Fe2Pd6B (Fm-3m, No. 225) by DFT-r2SCAN => largest magnetic moment from the spin density integrated over an atomic sphere 3.59 Bohr magnetons
K3Cm(AsO4)2 (P2_1/m, No. 11) by DFT-r2SCAN => largest magnetic moment from the spin density integrated over an atomic sphere 6.40 Bohr magnetons
V2Mn4Al3 (P-3m1, No. 164) by DFT-r2SCAN => largest magnetic moment from the spin density integrated over an atomic sphere 3.28 Bohr magnetons
VCoRuIr (Pmmm, No. 47) by DFT-r2SCAN => largest magnetic moment from the spin density integrated over an atomic sphere 1.28 Bohr magnetons
AgTiF6 (P-1, No. 2) by DFT-r2SCAN => largest magnetic moment from the spin density integrated over an atomic sphere 0.61 Bohr magnetons
MnAlF5 (C2/c) by r2SCAN+U => largest magnetic moment from the spin density integrated over an atomic sphere 4.20 Bohr magnetons [experiment: MnAlF5 (phase not stated): ordered moment 4.05 μB (for Mn, 1.2 K)]
Y5Nb2O12 (C2/m, No. 12) by DFT-r2SCAN => largest magnetic moment from the spin density integrated over an atomic sphere 0.18 Bohr magnetons
K2MnV2O7 (P-42_1m, No. 113) by r2SCAN+U => largest magnetic moment from the spin density integrated over an atomic sphere 4.01 Bohr magnetons, mean spin-splitting energy over the uppermost 1 eV of the occupied bands 0.000 eV, average spin splitting in the lowest 1 eV of unoccupied states 0.001 eV, energy change from the most favourable altermagnetic order to the most favourable competing order -0.1 meV per magnetic atom
FeF2 (Pbcn, No. 60) by r2SCAN+U => largest magnetic moment from the spin density integrated over an atomic sphere 3.47 Bohr magnetons, mean spin-splitting energy over the uppermost 1 eV of the occupied bands 0.015 eV, average spin splitting in the lowest 1 eV of unoccupied states 0.010 eV, energy change from the most favourable altermagnetic order to the most favourable competing order 4.1 meV per magnetic atom [experiment: FeF2 (rutile, P42/mnm): ordered moment 3.93 μB (single crystal, for Fe, high-energy nonresonant magnetic x-ray diffraction)]
LaMnInSe3 (P21/m) by r2SCAN+rVV10 => largest magnetic moment from the spin density integrated over an atomic sphere 4.14 Bohr magnetons
CoV2Se4 (C2/m, No. 12) by DFT-r2SCAN => largest magnetic moment from the spin density integrated over an atomic sphere 2.27 Bohr magnetons
CdPuO4 (Cmmm, No. 65) by r2SCAN+U => largest magnetic moment from the spin density integrated over an atomic sphere 1.96 Bohr magnetons
MgInMoO4 (Imma, No. 74) by r2SCAN+U => largest magnetic moment from the spin density integrated over an atomic sphere 1.78 Bohr magnetons, energy change from the most favourable altermagnetic order to the most favourable competing order -0.6 meV per magnetic atom
MgCoF4 (I4_1md, No. 109) by r2SCAN+U => largest magnetic moment from the spin density integrated over an atomic sphere 2.64 Bohr magnetons, mean spin-splitting energy over the uppermost 1 eV of the occupied bands 0.034 eV, average spin splitting in the lowest 1 eV of unoccupied states 0.014 eV, energy change from the most favourable altermagnetic order to the most favourable competing order 0.5 meV per magnetic atom
Sc4CoRh2Zn (R-3m) by DFT-r2SCAN => largest magnetic moment from the spin density integrated over an atomic sphere 1.37 Bohr magnetons
Ti3Ge (Pmmn, No. 59) by DFT-r2SCAN => largest magnetic moment from the spin density integrated over an atomic sphere 0.45 Bohr magnetons, mean spin-splitting energy over the uppermost 1 eV of the occupied bands 0.050 eV, average spin splitting in the lowest 1 eV of unoccupied states 0.049 eV, maximum spin polarisation of the current 7 %, energy change from the most favourable altermagnetic order to the most favourable competing order 0.3 meV per magnetic atom
NiPS3 (C2/m) by r2SCAN+rVV10 => largest magnetic moment from the spin density integrated over an atomic sphere 1.39 Bohr magnetons [experiment: ordered moment 1.05 μB (monoclinic layered honeycomb, for Ni, quoted from earlier experiment)]
TaMnRuGa (F-43m) by DFT-r2SCAN => largest magnetic moment from the spin density integrated over an atomic sphere 3.29 Bohr magnetons
CsLuMnO3 (Cmcm, No. 63) by r2SCAN+U => largest magnetic moment from the spin density integrated over an atomic sphere 3.79 Bohr magnetons
Pd2O2F3 (C2/c, No. 15) by DFT-r2SCAN => largest magnetic moment from the spin density integrated over an atomic sphere 0.30 Bohr magnetons
GdAsS (Pnma, No. 62) by DFT-r2SCAN => largest magnetic moment from the spin density integrated over an atomic sphere 6.99 Bohr magnetons, energy change from the most favourable altermagnetic order to the most favourable competing order -5.9 meV per magnetic atom
Ba2CoO4 (Pnma, No. 62) by r2SCAN+U => largest magnetic moment from the spin density integrated over an atomic sphere 2.94 Bohr magnetons, energy change from the most favourable altermagnetic order to the most favourable competing order -12 meV per magnetic atom [experiment: Ba2CoO4 (P21/c): ordered moment 2.69 μB (for Co, at 5 K, by neutron diffraction, on a single crystal)]
Tl3La2PuTe6 (C2/m, No. 12) by r2SCAN+rVV10 => largest magnetic moment from the spin density integrated over an atomic sphere 4.99 Bohr magnetons
RbLiOsBr6 (P312, No. 149) by r2SCAN+rVV10 => largest magnetic moment from the spin density integrated over an atomic sphere 1.26 Bohr magnetons